| Formula | Symmetry | System | Functional | Remark | Result | experiment |
|---|---|---|---|---|---|---|
| monoclinic Pb4Sn2TaSbO13(110) surface | P21, No. 4 | - | r2SCAN meta-GGA | may be polar | surface energy 1.01 J/m2 | - |
| Hg3O | P3121 | - | r2SCAN+D4 | - | volume 20.5 Å³/atom | - |
| Mg2SiO4 | P-3m1 | - | r2SCAN, quasi-harmonic to first order | - | mean linear thermal expansion at 300 K by r2SCAN 9.6 10⁻⁶/K; mean linear thermal expansion from 300 to 1000 K by r2SCAN 11.5 10⁻⁶/K; mean Grüneisen parameter at 300 K by r2SCAN 1.26; thermal pressure coefficient at 300 K by r2SCAN 3.35 MPa/K | Mg2SiO4 (forsterite, Pnma): linear thermal expansion coefficient = 10 10⁻⁶/K (typical commercial ceramic), Grüneisen parameter = 1.28 (300 K) |
| orthorhombic Ra2PbTiO6 | Amm2, No. 38 | - | r2SCAN meta-GGA | - | bulk modulus 107 GPa | - |
| Ta2Mn3Ge | P63/mmc | - | r2SCAN meta-GGA | - | density 11.90 g/cm³; energy above competing phases -11 meV/atom; cohesive energy 5.14 eV/atom; states at Fermi level 0.75 per eV per atom | - |
| TlTaW2Se6 | P-62m | - | HSE06 hybrid DFT | - | theoretical band gap 1.25 eV | - |
| tetragonal CdIn2SnP4 | I-42m, No. 121 | - | r2SCAN meta-GGA | - | formation energy -0.28 eV/atom | - |
| O3-LiCrO2 | - | - | r2SCAN+U | - | largest atomic moment 2.41 μB; magnetisation 0.00 T; lead of parallel spins over the best other order -45 meV per magnetic atom | ordered moment = 2.68 μB (for Cr, neutron diffraction) |
| tetragonal Si3H4 | I-4m2, No. 119 | spin-paired calculation | r2SCAN meta-GGA | - | formation energy 0.10 eV/atom | - |
| monoclinic CsLu2TaO6 | C2/m, No. 12 | - | r2SCANh | - | theoretical least direct gap 5.57 eV; density 6.32 g/cm³; energy above competing phases 98 meV/atom | - |
| orthorhombic Mn3FeGe2 | Ibam, No. 72 | - | r2SCAN meta-GGA | - | shear modulus 30 GPa; Young's modulus 81 GPa | - |
| tetragonal La2Pd11Ga3Th4O10 | P4mm, No. 99 | - | Meep, on r2SCAN | - | wire-grid extinction ratio at 193 nm 44.2 dB; wire-grid transmittance at 193 nm 28 % | - |
| cubic K6NpB48 | Pm-3m, No. 221 | - | r2SCAN meta-GGA | - | bulk modulus 143 GPa | - |
| tetragonal DyCoGa5 | P4/mmm, No. 123 | - | r2SCAN meta-GGA | - | phonon-limited resistivity at 300 K 13.9 μΩ cm | - |
| CaPb2SnTe4 | R-3m | (01-18) surface | r2SCAN meta-GGA | - | surface energy 0.25 J/m2 | - |
| HfZr2Ta2O11 | C2 | O vacancy | the study of a defect (r2SCAN, against HSE06's band edges) | - | defect's formation energy in mid-gap, under the growth that favours it -0.47 eV | - |